Simulation summary

paramelaconite (Cu<sub>4</sub>O<sub>3</sub>), biaxial ε<sub>∥</sub> = -4.5%, (001) plane
functional: PET-OMat-S (machine-learned potential)
volume: 11.7 Å³ per atom
lab value: unstrained Cu4O3 (I41/amd): volume = 12.09 Å³/atom (diffraction)

InScO<sub>3</sub> (indium scandium oxide) (P6<sub>3</sub>/mmc)
functional: DFT-LDA
mean electron effective mass: 0.30 electron masses

BaGeCO (P3m1), cell parameters taken from PbGeCO
functional: r2SCAN+rVV10
theoretical band gap: 0.00 eV

Hf3ZrO8 (P-4m2), +2% biaxial strain in the (100) plane, other dimensions held
functional: r2SCAN meta-GGA
mean in-plane stress, positive in tension: 7.409 GPa

Cs<sub>2</sub>SiF<sub>6</sub> (Fm-3m), at a pressure of 5 GPa
functional: DFT (PBE)
mean electron effective mass: 0.59 electron masses

Y<sub>2</sub>S<sub>3</sub> (yttrium sulfide), 2D form
functional: HSE06@PBE
ionization potential: 7.78 eV

Ti<sub>4</sub>MnAs (titanium manganese arsenide) (P4/mcc)
functional: DFT (PBE)
lattice constant a: 5.975 Å
lattice constant c: 5.429 Å

ordered Ge<sub>0.25</sub>Si<sub>0.75</sub> (R3m)
functional: PET-MAD-S 1.6 (machine-learned potential)
lowest optical phonon at the zone centre (negative if imaginary): 100.1 cm⁻¹

WS<sub>2</sub> (tungsten sulfide) (P6<sub>3</sub>/mmc), biaxial ε<sub>∥</sub> = +2.4%, (0001) plane
functional: CHGNet 0.3.0+D3(BJ) (machine-learned potential)
volume: 18.2 Å³ per atom
lab value: unstrained WS2 (P63/mmc): volume = 17.68 Å³/atom (diffraction)

Hf<sub>2</sub>Zr<sub>2</sub>CN<sub>3</sub> (R3m), +3% uniaxial deformation along [0001]
functional: DFT (PBEsol)
theoretical band gap: 0.00 eV

GaAlAsSb (P3m1)
functional: DFT (PBEsol)
remark: without LO-TO splitting
highest zone-center phonon frequency: 355 cm⁻¹

KLaTi<sub>2</sub>O<sub>6</sub> (potassium lanthanum titanium oxide) (Amm2)
functional: SevenNet-l3i5 (machine-learned potential)
volume: 12.3 Å³ per atom